{"formula": "hexagonal intermetallic SrNiPd₄", "sg": "P6̄m2, No. 187", "case": "(303̄1) facet", "xc": "r²SCAN", "specific surface energy [J/m²]": 1.35}
{"formula": "LiAg2F6", "sg": "Pc", "xc": "HSEsol", "calculated minimum direct energy gap [eV]": 2.18, "ρ_calc [g/cm3]": 4.90, "energy relative to competing phases [meV/atom]": 73}
{"formula": "orthorhombic scandium vanadium silicide ScVSi₄", "sg": "Amm2, No. 38", "xc": "r²SCAN", "magnetic moment [μ_B/atom]": 0.00}
{"formula": "monoclinic Ni₅GeO₁₀B₂", "sg": "P2₁/c, No. 14", "xc": "r2SCAN+U", "ρ_calc [g/cm3]": 5.46}
{"formula": "tetragonal intermetallic Ni₃Pd₅", "sg": "P4/mmm, No. 123", "xc": "r²SCAN", "ρ_calc [g/cm3]": 10.93, "energy relative to competing phases [meV/atom]": 18, "E_coh per atom [eV atom⁻¹]": 4.31, "DOS at the Fermi level [per eV per atom]": 1.01}
{"formula": "Hf3Nb2Ge3", "sg": "P63/mcm", "xc": "r²SCAN", "V/N [Å³ per atom]": 18.1}
{"formula": "orthorhombic Al₃OF₇", "sg": "Pmn2₁, No. 31", "xc": "G0W0@r2SCAN", "smallest vertical quasi-particle gap at the G₀W₀ level with an r²SCAN reference [eV]": 10.69, "r2SCAN-based G0W0 direct–fundamental gap difference [eV]": 0.00}
{"formula": "orthorhombic IrSF", "sg": "Pmmn, No. 59", "xc": "r2SCAN+rVV10", "E_f [eV atom⁻¹]": -0.96}
{"formula": "tetragonal intermetallic Rh₂FeAl", "sg": "P4/mmm, No. 123", "xc": "the RPA on formation and cohesion (on r2SCAN's orbitals)", "RPA cohesive energy [eV atom⁻¹]": 5.36, "energy of formation from the elements within the RPA [eV atom⁻¹]": -0.67}
{"formula": "trigonal sodium iron zirconium oxide NaFe₃Zr₂O₉", "sg": "P3̄c1, No. 165", "xc": "r²SCAN", "E_f [eV atom⁻¹]": -2.51}
{"formula": "Mn4CN", "sg": "P-6m2", "xc": "r²SCAN", "B0 [GPa]": 103}
{"formula": "rhombohedral sodium bromate", "sg": "R3c, No. 161", "xc": "diffusion Monte Carlo on cohesion (with LDA's fixed nodes)", "E_coh (DMC) [eV atom⁻¹]": 2.64}
{"formula": "trigonal GaFeNiZnO₅", "sg": "P3m1, No. 156", "xc": "HSE", "E_f [eV atom⁻¹]": -1.59}
{"formula": "tetragonal Mn₂Co₂Si₃PN₈", "sg": "P4̄, No. 81", "xc": "r²SCAN", "magnetic moment [μ_B/atom]": 0.00}
{"formula": "monoclinic sodium antimonide NaSb", "sg": "P2₁/c, No. 14", "xc": "the RPA on formation and cohesion (on r2SCAN's orbitals)", "RPA cohesive energy [eV atom⁻¹]": 2.31, "energy of formation from the elements within the RPA [eV atom⁻¹]": -0.44, "experiment": "formation enthalpy -66.2 kJ/mol, or -0.343 eV per atom (at 298 K)"}
{"formula": "hexagonal Mn₃Ti₃GeSi₂", "sg": "P6̄2m, No. 189", "case": "double counting: fixed, bands: r2scan, kelvin: 600", "xc": "r2SCAN+DMFT at 600 K with a fixed double counting, paramagnetic", "paramagnetic DMFT band gap [eV]": 0.0, "DMFT quasiparticle mass enhancement m*/mb": 1.28, "linear specific-heat coefficient γ (DMFT, per f.u.) [mJ/(mol K²)]": 8.5, "largest dynamically screened local magnetic moment along a single axis in the paramagnetic phase (DMFT) [μ_B]": 0.14, "largest DMFT instantaneous on-site magnetic moment (z component) [μ_B]": 1.85}
{"formula": "tetragonal PdCu₃SbSe₅", "sg": "P4mm, No. 99", "xc": "r2SCAN+rVV10", "E_f [eV atom⁻¹]": -0.05}
{"formula": "tetragonal intermetallic Cs₂InBi", "sg": "I4₁cd, No. 110", "xc": "r2SCAN+rVV10", "ρ_calc [g/cm3]": 5.28, "energy relative to competing phases [meV/atom]": 81, "E_coh per atom [eV atom⁻¹]": 2.12}
{"formula": "Ag2TaXeF11", "sg": "C2/c", "xc": "HSE", "calculated minimum direct energy gap [eV]": 1.32}
{"formula": "monoclinic cobalt indium phosphide Co₃In₂P₄", "sg": "Pm, No. 6", "xc": "r2SCAN+rVV10", "remark": "the magnetic order is undecided", "magnetic moment [μ_B/atom]": 0.04}
{"formula": "trigonal CdSb₄Se₄", "sg": "P3̄m1, No. 164", "xc": "HSE06 with spin-orbit coupling", "SOC-included electronic gap at the HSE06 level [eV]": 0.13, "signed inversion gap at the HSE06 level (positive if normal, negative if inverted) [eV]": -0.38}
{"formula": "monoclinic Co₂BaGeO₆", "sg": "C2/m, No. 12", "xc": "r2SCAN+U", "calculated minimum direct energy gap [eV]": 3.32}
{"formula": "rhombohedral NiCdMg₃Ca₂S₇", "sg": "R3m, No. 160", "xc": "r²SCAN", "modulus of rigidity [GPa]": 47, "Young's modulus of elasticity [GPa]": 117}
{"formula": "CoAs", "sg": "I4/mmm", "xc": "r2SCAN+rVV10", "E_f [eV atom⁻¹]": -0.01, "experiment": "CoAs (CoP type, Pnma): formation enthalpy -13.6 kcal/mol (298 K)"}